Simulation summary

Q: What does DFT-PBEsol give for cubic ZrO2 in Fm-3m (at 8 GPa)?
A: The unit-cell edge length a is 5.004 Å, the ρ_calc is 6.531 g/cm³, the average nearest-neighbour interatomic distance is 2.167 Å, the minimum first-shell coordination distance d_min of Zr is 2.167 Å, the d_max from Zr to its first coordination shell is 2.167 Å and the change in cell volume is -2.906 %.
When ZrO2 (cubic, Fm-3m) at ambient pressure is measured, the density is 6.09 g/cm³ (theoretical (fully dense)). When ZrO2 (fluorite, Fm-3m) at ambient pressure is measured, a = 5.07 Å.

Q: What does DFT-PBEsol give for alpha-Sn in #227?
A: The density of states within about 0.2 eV of the Fermi energy is 0.064 states/eV per atom, the isotropic shear modulus μ (Hill approximation) is 22.01 GPa, the E_VRH is 56.32 GPa, the stiffness matrix element C11 is 63.29 GPa, the stiffness matrix element C12 is 32.14 GPa and the stiffness matrix element C44 is 27.76 GPa.
Experiment gives it a C11 of 69 GPa (gray tin, 300 K), a C12 of 29 GPa (diamond) and a C44 of 36.2 GPa (inelastic neutron scattering). Experiment gives Sn (I41/amd) a Young's modulus of 55 GPa (298 K). Experiment gives Sn (body-centred tetragonal, I41/amd) a shear modulus of 19 GPa.

Task: estimate the DFT-PBEsol result for a nanosheet of GaTe (+3% biaxial strain in its plane).
Answer: lowest optical phonon frequency at Γ (imaginary shown as negative) 40.61 1/cm

Task: estimate the revTPSS result for Sc3In2AlN6 in P3m1.
Answer: hole effective mass (harmonic mean over directions) 0.529 m_e

Task: estimate the DFT-PBE result for ZrVMn in #74 (-0.75% uniaxial strain along [010]).
Answer: d_max from Mn to its first coordination shell 2.534 Å and average transverse strain 0.271 %

Task: estimate the rev-vdW-DF2 result for a nanosheet of TaMoSeTe3 (+2% uniaxial strain in its plane, at right angles to a shortest lattice vector).
Answer: theoretical Eg 0.00 eV

Q: What does DFT-PBEsol give for Mg2GeO4 in #227?
A: The volume is 10.1 Å^3/atom.
In experiments on it, the volume is 10.01 Å³/atom (diffraction).

Task: estimate the PET-OMAD-S (machine-learned potential) result for Sc2AlN3 in P-3m1.
Answer: formation energy per atom -1.71 eV/atom

Task: estimate the DFT-PBE result for SrPbAsI in #25 (at 1.5 GPa).
Answer: volume 44.5 Å^3/atom

Task: estimate the DFT-PBEsol result for rutile GeO2 in #136 (-1.5% uniaxial strain along [001]).
Answer: E(ε) − E(0) 2.933 meV atom⁻¹ and uniaxial stress (tension positive) -6.552 GPa

Q: What does PET-OMAD-S (machine-learned potential) give for InAuS3 in #15 (+2.4% biaxial strain in the (100) plane)?
A: The E(ε) − E(0) is 4.115 meV atom⁻¹ and the mean in-plane stress σ∥ (positive = tensile) is 1.251 GPa.

Q: What does Stillinger-Weber (force field) give for CdSe in #216 (on the lattice of CdS)?
A: The isotropic shear modulus μ (Hill approximation) is 34.78 GPa, the E_VRH is 89.85 GPa, the stiffness matrix element C11 is 110.0 GPa, the stiffness matrix element C12 is 52.91 GPa, the stiffness matrix element C44 is 39.69 GPa and the Poisson's ratio (Voigt–Reuss–Hill average) is 0.292.
Experimentally, CdSe (F-43m) has a Young's modulus of 53 GPa (film, on GaSb (211)B substrate, nanoindentation). Experimentally, unstrained CdSe (P63mc) has a shear modulus of 15 GPa (polycrystal, 298 K) and a Poisson's ratio of 0.37.

Task: estimate the DFT-PBE result for FePtPdNi in #47 (+2% uniaxial strain along [001]).
Answer: net magnetic moment μ 1.18 μ_B/atom

Q: What does PBE0@PBE give for β-Si3N4 in #176 (+0.5% biaxial strain in the (10-10) plane)?
A: The theoretical direct band gap is 6.634 eV.
Experimentally, unstrained Si3N4 (Fd-3m) has a band gap of 5.05 eV.

Task: estimate the DFT-PBE result for ordered Ga0.5Al0.5Sb in #8.
Answer: density of states within about 0.2 eV of the Fermi energy 0.401 states/eV per atom

Q: What does DFT-PBEsol give for Sc7InN8 in C2/m (remark: doubtful: it includes the strain energy of another functional's geometry)?
A: The formation energy per atom is -2.07 eV/atom.

Task: estimate the r²SCAN+rVV10 result for HfZrS4 in P1 (remark: doubtful: it includes the strain energy of another functional's geometry).
Answer: formation energy per atom -1.87 eV/atom

Q: What does DFT-r2SCAN give for Zr4CrC2N3 in #139?
A: The density of states within about 0.2 eV of the Fermi energy is 0.239 states/eV per atom, the spin polarization near EF is 5.57 % and the largest local spin magnetic moment μ_spin is 3.059 Bohr magnetons.

Task: estimate the rev-vdW-DF2 result for Al2Se2Te in #160.
Answer: density of states within about 0.2 eV of the Fermi energy 0.208 states/eV per atom

Q: What does DFT-PBE give for GaAl4As4Sb in #160 (-1.6% biaxial strain in the (0001) plane)?
A: The E(ε) − E(0) is 5.636 meV atom⁻¹ and the mean in-plane stress σ∥ (positive = tensile) is -2.308 GPa.

Task: estimate the DFT-r2SCAN result for Hf2TiMoSi4 in #6.
Answer: unit-cell edge length a 5.075 Å, unit-cell parameter b 3.716 Å, c lattice constant 6.640 Å, ρ_calc 8.133 g/cm³, average nearest-neighbour interatomic distance 2.510 Å and β (conventional cell) 90.58 °

Q: What does HSE06@PBE give for a nanosheet of NbOBrI (+3% biaxial strain in its plane)?
A: The electron affinity (EA) is 3.55 eV.

Task: estimate the rev-vdW-DF2 result for LiAuSb in #215.
Answer: volume 22.8 Å^3/atom

Q: What does DFT-PBE give for Sn2CGe in P3m1?
A: The lowest optical phonon frequency at Γ (imaginary shown as negative) is -27.68 1/cm.

Task: estimate the PBE+D3 result for Cd4Zn2S3Se3 in #156 (remark: doubtful: it includes the strain energy of another functional's geometry).
Answer: formation energy per atom -0.66 eV/atom

Q: What does DFT-PBE give for K6O2BrI in P4/mmm?
A: The hole effective mass (harmonic mean over directions) is 1.281 m_e, the isotropic shear modulus μ (Hill approximation) is 12.64 GPa, the E_VRH is 31.01 GPa, the stiffness matrix element C11 is 39.46 GPa and the stiffness matrix element C12 is 8.86 GPa.

Task: estimate the HSE06@PBE result for h-BN in P63/mmc (-3% uniaxial strain along [1-100]).
Answer: theoretical direct band gap 4.902 eV
Experiment gives BN (hexagonal (layered), P63/mmc) a smallest direct gap of 6.42 eV (film, 300 K, photocurrent excitation spectroscopy).

Q: What does TPSS give for a sheet of TiO2?
A: The electron affinity (EA) is 5.59 eV.

Q: What does BLYP give for wurtzite AlN (remark: without LO-TO splitting)?
A: The highest phonon wavenumber at q = 0 (without LO–TO splitting) is 706 1/cm.
Experiment gives AlN (F-43m) a highest zone-centre phonon of 646 cm⁻¹ (film, infrared spectroscopic ellipsometry).

Task: estimate the DFT-PBEsol result for Sr2HfTiO6 in #25 (remark: doubtful).
Answer: hole effective mass (harmonic mean over directions) 1.311 m_e

Task: estimate the PBE+D3 result for BeCd2ZnSe4 in #6.
Answer: hole effective mass (harmonic mean over directions) 0.277 m_e

Q: What does GW (G0W0 from PBE) give for rutile SnO2 in #136?
A: The theoretical direct band gap is 2.436 eV.
When it is measured, the band gap is 3.5 eV (rutile).